Calculations on a statistically disordered mixed crystal of CaSc<sub>1.25</sub>V<sub>0.75</sub>O<sub>4</sub> (space group P2<sub>1</sub>/c, No. 14) with HSE06 yield a calculated band gap of 3.0 eV.

Calculations on a statistically disordered mixed crystal of Fe<sub>0.125</sub>Nb<sub>1.875</sub>O<sub>5</sub> (space group C2/c, No. 15) with HSE06 yield a calculated band gap of 2.4 eV.

Calculations on a statistically disordered mixed crystal of Ca<sub>0.246</sub>Ba<sub>0.754</sub>O (space group Fm-3m, No. 225) with HSE06 yield a calculated band gap of 3.6 eV.

With HSE06, we obtain for a random alloy of Bi2Te2Se0.867S0.133 (space group R-3m) a calculated band gap of 0.7 eV.

With HSE06, we obtain for a random alloy of Cu0.5Ag0.5InTe2 (space group I-42d) a calculated band gap of 1.0 eV.

Calculations on a statistically disordered mixed crystal of Pd<sub>0.133</sub>Zn<sub>0.867</sub>S (space group F-43m, No. 216) with HSE06 yield a calculated band gap of 0.8 eV.

Calculations on a random alloy of V1.75In0.25O3 (space group C2/c) with HSE06 yield a calculated band gap of 2.3 eV.

With r2SCAN+U, we obtain for Mo<sub>2</sub>TaO<sub>6</sub> (space group P4<sub>2</sub>nm, No. 102) a calculated band gap of 0.9 eV.

With HSE06, we obtain for a random alloy of ZrTe0.75S2.25 (space group P21/m) a calculated band gap of 1.2 eV.

Experiment gives InBiSe3 (alloy, R-3m) a band gap of 0.85 eV (film, optical). Calculations on InBiSe<sub>3</sub> (space group R3m, No. 160) with r2SCAN+rVV10 yield a calculated band gap of 1.0 eV.

Calculations on ThRu2Ge2 (space group I4/mmm) with r2SCAN yield a calculated band gap of 0.0 eV.

Calculations on a statistically disordered mixed crystal of ZnS<sub>0.509</sub>Se<sub>0.491</sub> (space group F-43m, No. 216) with HSE06 yield a calculated band gap of 2.8 eV.